Computed values

When LaHfNO2 (Pnma) is measured, the band gap is 3.35 eV. Calculations on LaHfNO2 in Pmma with B3LYP yield a computed bandgap energy of 2.76 eV.
Calculations on Sc6InN7 in R-3m (+2% biaxial strain in the (0001) plane) with PBEsol yield a ΔE vs. the undeformed cell of 12.73 meV/atom and an average of the two in-plane principal stresses (tension taken as positive) of 8.911 GPa.
Calculations on Mo3Ag in P2/m (under uniaxial strain of +1.5% in the [100] direction) with LDA yield a cell parameter a of 5.366 Å, a length of lattice vector b of 4.330 Å, a lattice constant c of 5.466 Å, a crystallographic density D_x of 10.74 g/cm³, an average nearest-neighbour interatomic distance of 2.604 Å and a min. Mo–1NN distance of 2.529 Å.
In experiments on Au (Fm-3m), the bulk modulus is 166 GPa (approximate). Calculations on hcp Au in P63/mmc with PBE yield a bulk modulus K of 137 GPa.
With PBEsol, we obtain for beta-CoGa an electronic density of states near the Fermi level (within about 0.2 eV) of 0.706 states/eV per atom and a mean magnitude of the group velocity on the Fermi surface of 2.657 10⁵ m/s.
With PET-OMat-S (machine-learned potential), we obtain for Ni3Zn3Ge2 in Pm (+0.5% biaxial strain in the (001) plane) a volume of 13.1 Å³ per atom.
Calculations on CdZnS2 in P-4m2 with LDA yield a volume of 21.4 Å³ per atom.
When ZnTe (F-43m) is measured, the shear modulus is 23.4 GPa and the Young's modulus is 61.1 GPa. With PBE+D3(BJ), we obtain for wurtzite zinc telluride a Voigt–Reuss–Hill shear modulus of 22.31 GPa, an E_VRH of 58.23 GPa, a C11 of 82.32 GPa, a C12 of 37.84 GPa and a C13 of 28.31 GPa.
Experiment gives unstrained CdGa2Se4 (I-4) a volume of 25.28 Å³/atom (diffraction). With PET-OMat-S (machine-learned potential), we obtain for defect chalcopyrite cadmium selenogallate (biaxial ε_∥ = -0.75%, (110) plane) a volume of 26.8 Å³ per atom.
Calculations on Li3BiSe3 in R3c with PBEsol (remark: without LO-TO splitting) yield a maximum zone-center phonon frequency (no LO-TO splitting) of 402 cm-1.
With PET-MAD-S 1.6 (machine-learned potential), we obtain for MoSiC2 in P3m1 a formation energy of 0.24 eV/atom.
Calculations on AgGa in Cmmm with RPBE yield an electronic density of states near the Fermi level (within about 0.2 eV) of 0.264 states/eV per atom and a mean magnitude of the group velocity on the Fermi surface of 11.61 10⁵ m/s.